Simulation summary

## TaWMoS6 [P3m1, No. 156], +1.5% equibiaxial strain in (0001)
DFT (r2SCAN) results
density of states within about 0.2 eV of the Fermi energy: 0.261 states/eV per atom

## In3Ga2AlAs6 [P3m1]
PET-OMat-S+D3(BJ) (machine-learned potential) results
K_0: 60 GPa

## Ba2TiSnO6 [P4/mmm, No. 123], -2.25% equibiaxial strain in (110)
rigid-ion Morse (force field) results
elastic strain energy: 14.63 meV per atom
avg. in-plane stress (+ = tension): -8.015 GPa

## TiSiC2 [R3m], +1% biaxial strain in the (0001) plane
WC results
calculated bandgap energy: 1.25 eV

## cubic barium metatitanate
GW (G₀W₀@PBEsol) results
calculated bandgap energy: 3.12 eV
expt.: band gap = 3.41 eV (thermal gap from high-temperature equilibrium conductivity (above 600 C), conductivity minimum vs PO2)

## HfCo [Pm-3m, No. 221], in the unit cell of TiCo
DFT-PBE results
density of states within about 0.2 eV of the Fermi energy: 0.972 states/eV per atom
maximum local spin moment: 0.000 μB
Drude plasma energy ħω_p averaged over directions: 6.904 eV
direction-averaged ρλ: 5.392 10⁻¹⁶ Ω m²

## In6AlSb7 [R3], -3.6% biaxial strain in the (0001) plane
PET-OMat-S (machine-learned potential) results
elastic strain energy: 25.24 meV per atom
avg. in-plane stress (+ = tension): -3.321 GPa

## NaCrTe2 [R-3m, No. 166]
DFT-PBE results
net magnetization: 0.75 μB per atom
expt.: NaCrTe2 (P-3m1): saturation moment per atom = 0.65 μB (single crystal, in a saturating field, 2 K, SQUID magnetometry)

## SnSe [F-43m]
rev-vdW-DF2 results
total energy with respect to the Pnma structure: 315.6 meV per atom

## 2H β-gallium monoselenide
PBE+D3(BJ) results
calculated minimum direct band gap: 0.865 eV
expt.: smallest direct gap = 1.97 eV (powder, diffuse reflectance)

## SnSSe [P-3m1, No. 164], -1.6% equibiaxial strain in (0001)
PBE+D3(BJ) results
lattice constant a: 3.695 Å
cell length c: 11.99 Å
density: 5.381 g/cc
⟨d_NN⟩: 2.625 Å
min. Se–1NN distance: 2.688 Å
maximum distance from Se to its first-shell neighbors: 2.688 Å
expt.: unstrained SnSSe (CdI2 type (C6), P-3m1): a = 3.723 Å

## KCuF2 [P4/mmm, No. 123]
SevenNet-l3i5 (machine-learned potential) results
volume per atom: 15.9 Å3/atom

## TiPtSe4 [P2/m], at 8 GPa
r2SCAN+D3(BJ) results
lattice constant a: 5.398 Å
b: 3.576 Å
cell length c: 5.927 Å
density: 8.115 g/cc
⟨d_NN⟩: 2.501 Å

## Ga6InN7 [R-3m, No. 166], under 6 GPa pressure
BLYP results
effective mass of electrons: 0.23 mₑ

## hafnium zirconate (HfZrO4) [Pmmn, No. 59]
DFT (LDA) results
calculated minimum direct band gap: 4.198 eV

## distrontium nitride (Sr2N) [R-3m, No. 166]
rev-vdW-DF2 results
remark: doubtful: it includes the strain energy of another functional's geometry
ΔE_f: -0.69 eV per atom